{"formula": "L12 Mn3Ge", "sg": "Pm-3m, no. 221", "case": "-0.8% isotropic strain within the (111) plane", "xc": "r2SCAN", "electronic density of states near the Fermi level (within about 0.2 eV) [states/eV per atom]": 0.599, "average Fermi velocity [10⁵ m/s]": 2.820, "largest local spin magnetic moment μ_spin [Bohr magnetons]": 3.171, "E_strain [meV per atom]": 1.863, "average in-plane stress (tensile positive) [GPa]": -2.464, "measured": "unstrained Mn3Ge (Pm-3m): ordered moment 0.87 μB (powder, for Mn, saturation magnetisation per Mn)"}
{"formula": "PtSi2", "sg": "Pnnm", "xc": "HSE06", "electronic density of states near the Fermi level (within about 0.2 eV) [states/eV per atom]": 0.262, "Voigt–Reuss–Hill shear modulus [GPa]": 86.61, "Hill-averaged Young's modulus [GPa]": 222.6, "ν_VRH": 0.285, "longitudinal sound velocity vl (polycrystalline) [km/s]": 5.710, "shear sound speed (polycrystalline) [km/s]": 3.132}
{"formula": "tetragonal TiCrN", "sg": "P4/nmm, no. 129", "xc": "rMS-RPBEl", "electronic density of states near the Fermi level (within about 0.2 eV) [states/eV per atom]": 0.568}
{"formula": "fluorite-type PtAl2", "case": "-1% [111] uniaxial strain", "xc": "PBEsol", "electronic density of states near the Fermi level (within about 0.2 eV) [states/eV per atom]": 0.391, "average Fermi velocity [10⁵ m/s]": 9.977, "E_strain [meV per atom]": 0.802, "applied uniaxial stress (σ > 0 for tension) [GPa]": -1.390}
{"formula": "tetragonal Y2AuPt3", "sg": "P4mm, no. 99", "xc": "r2SCAN", "remark": "doubtful", "electronic density of states near the Fermi level (within about 0.2 eV) [states/eV per atom]": 0.398}
{"formula": "rhombohedral Rh2NiAl4", "sg": "R-3m, no. 166", "case": "-1.5% isotropic strain within the (0001) plane", "xc": "r2SCAN", "electronic density of states near the Fermi level (within about 0.2 eV) [states/eV per atom]": 0.253, "E_strain [meV per atom]": 6.296, "average in-plane stress (tensile positive) [GPa]": -4.857}
{"formula": "tetragonal Ti2AuAg", "sg": "I4/mmm, no. 139", "xc": "SCAN+rVV10", "electronic density of states near the Fermi level (within about 0.2 eV) [states/eV per atom]": 1.249, "average Fermi velocity [10⁵ m/s]": 3.855}
{"formula": "monoclinic Fe2Rh3Pt2", "sg": "C2/m, no. 12", "case": "with the lattice vectors of Ir2Rh3Pt2", "xc": "HSE06", "electronic density of states near the Fermi level (within about 0.2 eV) [states/eV per atom]": 0.421, "spin polarization near EF [%]": -14.90, "largest local spin magnetic moment μ_spin [Bohr magnetons]": 3.675}
{"formula": "B2 NiGa", "sg": "Pm-3m, no. 221", "xc": "LDA", "electronic density of states near the Fermi level (within about 0.2 eV) [states/eV per atom]": 0.421, "average Fermi velocity [10⁵ m/s]": 7.021}
{"formula": "hexagonal Mg4IrPtAl2", "sg": "P-6m2, no. 187", "xc": "mBEEF", "electronic density of states near the Fermi level (within about 0.2 eV) [states/eV per atom]": 0.420}
{"formula": "LaZn3Al", "sg": "I4mm", "case": "-1.6% uniaxial strain along [110]", "xc": "PBEsol", "electronic density of states near the Fermi level (within about 0.2 eV) [states/eV per atom]": 0.445, "E_strain [meV per atom]": 1.780, "applied uniaxial stress (σ > 0 for tension) [GPa]": -1.727}
{"formula": "orthorhombic NbO2", "sg": "Fmm2, no. 42", "xc": "r2SCAN", "electronic density of states near the Fermi level (within about 0.2 eV) [states/eV per atom]": 0.467, "average Fermi velocity [10⁵ m/s]": 2.866}
{"formula": "orthorhombic Re3Ru", "sg": "Imm2, no. 44", "case": "-2.4% [001] uniaxial strain", "xc": "PBEsol", "electronic density of states near the Fermi level (within about 0.2 eV) [states/eV per atom]": 0.729, "average Fermi velocity [10⁵ m/s]": 5.015, "E_strain [meV per atom]": 14.33, "applied uniaxial stress (σ > 0 for tension) [GPa]": -13.39}
{"formula": "Ni2Ge", "sg": "P4/nmm", "case": "+2% biaxial strain in the (001) plane, other dimensions held", "xc": "MS0", "remark": "doubtful: the average over energy may be far from the value at the Fermi level itself, and can even change the other way", "electronic density of states near the Fermi level (within about 0.2 eV) [states/eV per atom]": 0.285}
{"formula": "β-MoB", "case": "+0.8% [010] uniaxial strain", "xc": "HSE06", "remark": "doubtful: the k-mesh, or the interpolation on it, may be too coarse", "electronic density of states near the Fermi level (within about 0.2 eV) [states/eV per atom]": 0.350, "average Fermi velocity [10⁵ m/s]": 7.248}
{"formula": "Ru2NiGe2", "sg": "I4mm", "xc": "revTPSS", "remark": "doubtful: the average over energy may be far from the value at the Fermi level itself, and can even change the other way", "electronic density of states near the Fermi level (within about 0.2 eV) [states/eV per atom]": 0.892}
{"formula": "monoclinic CoAgNi6", "sg": "P2/m, no. 10", "xc": "PBEsol", "electronic density of states near the Fermi level (within about 0.2 eV) [states/eV per atom]": 1.441, "spin polarization near EF [%]": -76.75, "largest local spin magnetic moment μ_spin [Bohr magnetons]": 1.716}
{"formula": "monoclinic TiAsTe4", "sg": "P2/m, no. 10", "xc": "BEEF-vdW", "remark": "doubtful: the k-mesh, or the interpolation on it, may be too coarse", "electronic density of states near the Fermi level (within about 0.2 eV) [states/eV per atom]": 0.559}
{"formula": "monoclinic Cr3Cu7", "sg": "C2/m, no. 12", "xc": "HSE06", "remark": "not the ground state", "electronic density of states near the Fermi level (within about 0.2 eV) [states/eV per atom]": 0.250, "spin polarization near EF [%]": 14.08, "largest local spin magnetic moment μ_spin [Bohr magnetons]": 3.861}
{"formula": "tetragonal BaLaTi2O6", "sg": "P4/mmm, no. 123", "case": "at a pressure of 5 GPa", "xc": "SCAN", "electronic density of states near the Fermi level (within about 0.2 eV) [states/eV per atom]": 0.263}
{"formula": "tetragonal Cu3Ga2Sb", "sg": "P4/mmm, no. 123", "xc": "PBEsol", "electronic density of states near the Fermi level (within about 0.2 eV) [states/eV per atom]": 0.409}
{"formula": "monoclinic Pd7Sn3", "sg": "C2/m, no. 12", "case": "+3% isotropic strain within the (001) plane", "xc": "HSE03", "electronic density of states near the Fermi level (within about 0.2 eV) [states/eV per atom]": 0.329, "E_strain [meV per atom]": 15.46, "average in-plane stress (tensile positive) [GPa]": 4.467}
{"formula": "tetragonal Al2Co5Ni", "sg": "I4/mmm, no. 139", "xc": "HSE06", "electronic density of states near the Fermi level (within about 0.2 eV) [states/eV per atom]": 0.312, "spin polarization near EF [%]": -9.29, "largest local spin magnetic moment μ_spin [Bohr magnetons]": 1.746}
{"formula": "Pt2Si", "sg": "I4/mmm", "case": "+1% uniaxial strain along [110]", "xc": "PBEsol", "electronic density of states near the Fermi level (within about 0.2 eV) [states/eV per atom]": 0.264, "average Fermi velocity [10⁵ m/s]": 9.905, "E_strain [meV per atom]": 1.626, "applied uniaxial stress (σ > 0 for tension) [GPa]": 3.310}
{"formula": "HfNiSi3", "sg": "P2/m", "case": "-0.8% biaxial strain in the (100) plane", "xc": "PBEsol", "electronic density of states near the Fermi level (within about 0.2 eV) [states/eV per atom]": 0.182, "E_strain [meV per atom]": 2.061, "average in-plane stress (tensile positive) [GPa]": -2.815}
{"formula": "monoclinic Co3CuNi4", "sg": "Cm, no. 8", "case": "+3% isotropic strain within the (001) plane", "xc": "HSE06", "remark": "doubtful: the cells may be in different spin or electronic states, so their differences needn't come from the stated change", "electronic density of states near the Fermi level (within about 0.2 eV) [states/eV per atom]": 0.239, "spin polarization near EF [%]": -11.83, "largest local spin magnetic moment μ_spin [Bohr magnetons]": 2.213}
{"formula": "cubic BaFeO3", "sg": "Pm-3m", "case": "-2.4% uniaxial strain along [111]", "xc": "LDA", "electronic density of states near the Fermi level (within about 0.2 eV) [states/eV per atom]": 0.251, "spin polarization near EF [%]": -26.31, "largest local spin magnetic moment μ_spin [Bohr magnetons]": 2.730}
{"formula": "orthorhombic ordered Sc3Al0.5Ga0.5O", "sg": "Fmmm, no. 69", "case": "-1.5% [010] uniaxial strain", "xc": "r2SCAN-L", "electronic density of states near the Fermi level (within about 0.2 eV) [states/eV per atom]": 0.549}
{"formula": "orthorhombic TiCu6Al", "sg": "Pmm2, no. 25", "xc": "PBEsol+SOC", "electronic density of states near the Fermi level (within about 0.2 eV) [states/eV per atom]": 0.470}
{"formula": "orthorhombic ScNi2Ga", "sg": "Cmcm, no. 63", "xc": "PBEsol", "electronic density of states near the Fermi level (within about 0.2 eV) [states/eV per atom]": 0.568}
{"formula": "cubic ScNi2Cd", "sg": "Fm-3m, no. 225", "xc": "TM", "electronic density of states near the Fermi level (within about 0.2 eV) [states/eV per atom]": 0.736, "average Fermi velocity [10⁵ m/s]": 4.530}
{"formula": "Cr3Co", "sg": "Pm-3n", "case": "-0.8% uniaxial strain along [001]", "xc": "LDA", "electronic density of states near the Fermi level (within about 0.2 eV) [states/eV per atom]": 1.657, "spin polarization near EF [%]": -2.98, "largest local spin magnetic moment μ_spin [Bohr magnetons]": 0.303}